DFT results

DFT (r2SCAN) run on La3SbO3 (C2/c) finished: average volume per atom = 24.4 Å3/atom; vs measured: La3SbO3 (C2/m): volume = 22.02 Å³/atom (293 K, diffraction)
hybrid DFT (HSE06) run on CeTh4O10 (I4/mmm) finished: average volume per atom = 14.2 Å3/atom
B3LYP run on KNaO2 (P63/mmc) finished: average volume per atom = 15.8 Å3/atom
DFT (r2SCAN) run on Ca2Pd2Sn (C2/c) finished: average volume per atom = 22.8 Å3/atom
r²SCAN+U run on NiO2 (nickel dioxide) (Pa-3) finished: average volume per atom = 9.1 Å3/atom
r²SCAN+rVV10 run on AgInSiSe4 (I-4) finished: average volume per atom = 25.4 Å3/atom
hybrid DFT (HSE06) run on LiZnInWN4 (Pc) finished: average volume per atom = 13.1 Å3/atom
r²SCAN+rVV10 run on GaS (R-3m) finished: average volume per atom = 21.6 Å3/atom; vs measured: GaS (P63/mmc): volume = 21.57 Å³/atom (diffraction)
DFT (r2SCAN) run on Nb2CH (R-3m) finished: average volume per atom = 10.8 Å3/atom
DFT (r2SCAN) run on TiNF (titanium nitride fluoride) (Pmn21), spin polarization neglected finished: average volume per atom = 11.4 Å3/atom
DFT (r2SCAN) run on Ti8C4N3 (C2/m) finished: average volume per atom = 10.4 Å3/atom
DFT (PBEsol) run on PaGeSb (P4/nmm) finished: average volume per atom = 23.9 Å3/atom
hybrid DFT (HSE06) run on La2Pt2O7 (Fd-3m) finished: average volume per atom = 13.1 Å3/atom
hybrid DFT (HSE06) run on Cu2GeO3 (Ama2) finished: average volume per atom = 19.9 Å3/atom
DFT (r2SCAN) run on Au5Zn4Al (P4/mmm) finished: average volume per atom = 15.7 Å3/atom
DFT (r2SCAN) run on LaTaO4 (lanthanum tantalate) (P21/c) finished: average volume per atom = 13.7 Å3/atom; vs measured: LaTaO4 (Cmc21): volume = 13.61 Å³/atom (diffraction)
DFT (r2SCAN) run on MgCoGe (P4/nmm) finished: average volume per atom = 15.2 Å3/atom
DFT (r2SCAN) run on CsRb5BaSi8O20 (Pm) finished: average volume per atom = 17.4 Å3/atom
hybrid DFT (HSE06) run on Ge5P6 (C2/m) finished: average volume per atom = 24.0 Å3/atom
r²SCAN0 run on Cs2KBa2W2O8(AsO4) (P-1) finished: average volume per atom = 21.1 Å3/atom
DFT (r2SCAN) run on K6CaCl8 (Fm-3m) finished: average volume per atom = 32.6 Å3/atom
hybrid DFT (HSE06) run on GaOCl (gallium oxychloride) (Pbca) finished: average volume per atom = 22.4 Å3/atom
DFT (r2SCAN) run on Ca2Al3Zr14N19 (R3m) finished: average volume per atom = 12.1 Å3/atom
HSE06+D3 run on Al2BiAs (I-42d) finished: average volume per atom = 25.9 Å3/atom